{"compound": "Si2P4O3F2", "space_group": "P21", "method": "r2SCAN+rVV10", "average volume per atom [Å^3/atom]": 18}
{"compound": "CuSiBO4", "space_group": "I-4", "method": "HSE06", "calculated minimum direct band gap [eV]": 3.91}
{"compound": "K2CaHg", "space_group": "Pbcm", "method": "r2SCAN+rVV10", "transparency bandwidth above the lowest plasmon energy [eV]": 0.00, "width of the energy window where the principal components of Re ε differ in sign [eV]": 0.00, "C*_ab": 1, "L* value": 86, "CIELAB a*": -1, "b* value": 1}
{"compound": "Tl3SbS3", "space_group": "R3m", "method": "r2SCAN", "average volume per atom [Å^3/atom]": 29}
{"compound": "PaO(IO4)", "space_group": "Pna21", "method": "PBEsol", "ε_∞": 6.11, "wavenumber of the lowest optical phonon at the Γ point [1/cm]": 38, "top of the phonon spectrum at Γ with the LO–TO correction applied [1/cm]": 765, "ionic dielectric constant ε_ion": 33.9, "mean polar phonon frequency [1/cm]": 127}
{"compound": "As2SeS2", "space_group": "P2_1", "method": "r2SCAN+D4", "ΔH_f [eV atom⁻¹]": -0.2}
{"compound": "BaInSn4", "space_group": "P6/mmm", "method": "r2SCAN", "width of the energy window where the principal components of Re ε differ in sign [eV]": 0.00, "C*_ab": 0.00, "L* value": 87, "CIELAB a*": 0.00, "b* value": 0.00, "smallest principal value of ħω_p [eV]": 3.87}
{"compound": "Sc2H3", "space_group": "Pn-3m", "method": "PBEsol", "ΔH_f [eV atom⁻¹]": -0.7}
{"compound": "Mg2PtGe", "space_group": "P63/mmc", "method": "r2SCAN, from the optical spectrum", "Drude plasma energy ħω_p [eV]": 4.10}
{"compound": "Cu2WSe4", "space_group": "I-42m", "method": "HSE06+D3", "ΔH_f [eV atom⁻¹]": -0.3}
{"compound": "S3O8", "space_group": "P1", "method": "r2SCAN+rVV10", "ΔH_f [eV atom⁻¹]": -1.1}
{"compound": "TaW2Tc", "space_group": "F-43m", "method": "r2SCAN", "average volume per atom [Å^3/atom]": 16}
{"compound": "Mg3GaN3", "space_group": "R3m", "method": "HSE06", "calculated band-gap energy [eV]": 2.5}
{"compound": "Sr2Pt", "space_group": "Fm-3m", "system": "wavelength: 633, thickness: 10", "method": "PBEsol", "smallest principal value of ħω_p [eV]": 1.58, "transparency bandwidth above the lowest plasmon energy [eV]": 0.00, "power reflection coefficient at 633 nm [%]": 67, "LSPR quality factor −ε′/ε″ (λ = 633 nm)": 0.83, "L* value": 84, "CIELAB a*": -13}
{"compound": "Zr3O", "space_group": "P6_322", "method": "PBEsol, at 300 K with vibrations", "vibrationally corrected PBEsol equilibrium volume at 300 K [Å^3/atom]": 17.55, "experiment": "Zr3O (R-3c): volume = 17.83 Å³/atom (diffraction)"}
{"compound": "LiMg3In2", "space_group": "P-62m", "method": "phonons alone in PBEsol, at 300 K", "electron mean free path λ (300 K) [nm]": 9.2}
{"compound": "K2PbS2", "space_group": "P-3m1", "method": "r2SCAN+rVV10", "total magnetic moment per atom [Bohr magnetons per atom]": 0.0}
{"compound": "TeOBr2", "space_group": "C2/m", "method": "r2SCAN+rVV10", "average volume per atom [Å^3/atom]": 25}
{"compound": "palladium diselenide", "space_group": "Pnnm", "method": "r2SCAN", "total magnetic moment per atom [Bohr magnetons per atom]": 0.0}
{"compound": "FrLaO2", "space_group": "P6_3/mmc", "method": "r2SCAN", "remark": "without LO-TO splitting", "highest-frequency Γ mode without LO–TO splitting [1/cm]": 425}
{"compound": "NaHfBi", "space_group": "P4/nmm", "method": "a learned potential, on a structure that the potential relaxed and DFT didn't", "equilibrium volume V_0 from ML force field relaxation only (no DFT relaxation) [Å^3/atom]": 26.93, "ΔE_f with both energy and relaxation from an ML potential instead of DFT [eV atom⁻¹]": -0.226, "MLIP energy above competing phases (MLIP-relaxed structure, no DFT relaxation) [meV/atom]": 139}
{"compound": "chromium selenide bromide", "space_group": "P4_2/mmc", "method": "r2SCAN", "highest hole effective mass in any crystal direction [m₀]": 5.30, "VB1–VB2 splitting at the VBM [eV]": 0.22, "smallest splitting between the lowest and next conduction bands near the conduction band minimum [eV]": 0.11, "closest approach in energy of the top valence band to the next lower band around the VBM [eV]": 0.05}
{"compound": "KBaAs", "space_group": "F-43m", "system": "gap: HSE06, wavelength: 589, thickness: 500", "method": "r2SCAN+rVV10 with independent particles and HSE06's gap, at long wavelengths", "zero-frequency IPA refractive index n(0)": 2.42, "long-wavelength birefringence in the independent-particle approximation": 0.000}
{"compound": "Rb4WRe2O12", "space_group": "P-3", "method": "r2SCAN", "mass per unit volume [g/cm³]": 4.86, "energy above the convex hull of competing phases [meV/atom]": 24, "E_coh [eV atom⁻¹]": 5.31}